Crystal & Space group & System & observed & Method & Remark & Result \\
\hline
Cs2FI(100) surface & No. 127 & 8.7 Å film & - & PBEsol & - & ionization potential 3.44 eV \\
InBi & F-43m & (110) surface, 14.5 Å film & - & PBEsol & - & theoretical energy gap 0.00 eV \\
ZrSn2Se6 & - & sheet & - & r²SCAN & - & ΔH_f -0.75 eV/atom \\
CdI2-type HfSe2 & - & 2D sheet, 3 layers & bulk HfSe2 (P-3m1): band gap 1.1 eV & HSE06@PBE & - & theoretical energy gap 1.15 eV \\
Ge & Ia-3 & (110) surface, 10.0 Å film, hydrogen-capped & - & PW91 & doubtful & electronic DOS in a window of about ±0.2 eV centered on the Fermi energy 0.021 states/eV per atom \\
ordered In0.5Ga0.5S & No. 187 & - & - & PBE+D3(BJ) & - & lattice parameter a 3.735 Å; length of lattice vector c 15.73 Å \\
AlN & Fm-3m & (110) surface, 4.3 Å film & - & PET-OMat-S (machine-learned potential) & - & specific surface energy 3.33 J m-2 \\
MoTaSe2Te2 & No. 187 & - & - & rev-vdW-DF2 & - & lattice parameter a 3.484 Å; length of lattice vector c 13.45 Å \\
Cu2InSb(11-20) surface & No. 187 & 10.5 Å film & - & AM05 & - & work function φ 4.35 eV \\
AlB2 & P6/mmm & (11-20) surface, 4.5 Å film & - & PET-OMat-S (machine-learned potential) & - & specific surface energy 2.13 J m-2 \\
Fe2SbAsS2(010) surface & No. 7 & 17.4 Å film & - & PBE & doubtful & conduction band minimum below the vacuum level 4.53 eV \\
Al5N3As2(100) surface & No. 119 & 5.3 Å film & - & PBE & - & electronic DOS in a window of about ±0.2 eV centered on the Fermi energy 0.109 states/eV per atom \\
NbZrO4 & No. 115 & - & - & RPBE & doubtful & electronic DOS in a window of about ±0.4 eV centered on the Fermi energy 0.515 states/eV per atom \\
rocksalt LiCl & - & S_Cl, 1 in 27 & - & PBE+D3 & - & net spin magnetisation per cell 1 Bohr magnetons; largest local spin magnetic moment μ_spin 0.695 Bohr magnetons \\
GaB3As4 & No. 215 & - & - & PBE & - & effective mass of electrons 0.26 m_0 \\
ordered Zr0.2Ti0.8N & No. 166 & - & - & r2SCAN+D3(BJ)-ATM & - & electronic DOS in a window of about ±0.4 eV centered on the Fermi energy 0.386 states/eV per atom \\